As measured, Gd2O3 (C2/m) has an optical gap of 5.1 eV (roughly, at an unstated temperature, by electron energy-loss spectroscopy, on a thinned polycrystal). According to HSE06, monoclinic Gd<sub>2</sub>O<sub>3</sub> (space group C2/m) has a calculated band gap of 5.06 eV.
According to r²SCAN0+SOC, RbCdSbBr₃Cl₃ (space group P1, no. 1) has a calculated band gap of 4.53 eV.
According to PBEsol+DMFT, intermetallic YMnPb (space group P6<sub>3</sub>/mmc) (on the lattice of ScMnPb) has a calculated band gap of 0.00 eV.
According to r²SCAN+rVV10, mercury lead sulfide (HgPb<sub>4</sub>S<sub>5</sub>) (space group R-3m) has a calculated band gap of 0.76 eV.
According to HSE06, K<sub>2</sub>OsZnC<sub>6</sub>N<sub>6</sub> (space group Fm-3m) has a calculated band gap of 4.55 eV.
At the HSEsol level, intermetallic Co<sub>3</sub>Ni (space group Pm-3m) shows a calculated band gap of 0.00 eV.
According to vdW-DF-cx, molybdenum titanium telluride (Mo<sub>2</sub>TiTe<sub>6</sub>) (space group R-3) has a calculated band gap of 0.00 eV.
According to DD-RSH-CAM, gallium aluminum phosphide (Ga<sub>5</sub>AlP<sub>6</sub>) (space group P3m1) has a calculated band gap of 2.33 eV.
According to LDA, K<sub>2</sub>CdCl<sub>2</sub>Br<sub>2</sub> (space group I4/mmm) (on the lattice of Rb2CdCl2Br2) has a calculated band gap of 2.49 eV.
At the LDA level, Y<sub>2</sub>OS<sub>2</sub> (space group Cmc2<sub>1</sub>) shows a calculated band gap of 2.06 eV.
According to r2SCAN, Fr2Ag2TiTe4 (space group C222) has a calculated band gap of 1.29 eV.
At the evGW@r²SCAN level, Rb<sub>2</sub>PdF<sub>2</sub>Br<sub>2</sub> (space group Pmm2) (on the lattice of Rb2PdF2Cl2) shows a calculated band gap of 4.86 eV.
In the lab, BiNbO4 (P-1) shows an optical gap of 3.36 eV (at an unstated temperature, by diffuse reflectance, on a polycrystal). According to PBEsol, bismuth niobium oxide (BiNbO<sub>4</sub>) (space group P-1) has a calculated band gap of 2.52 eV.
According to HSE06, Ge5C3 (space group I-42m) has a calculated band gap of 0.96 eV.
According to HISS, intermetallic Ru<sub>3</sub>Rh (space group Pmm2) has a calculated band gap of 0.00 eV.
At the HSE06 level, CaPd3Ge (space group P4mm) shows a calculated band gap of 0.00 eV.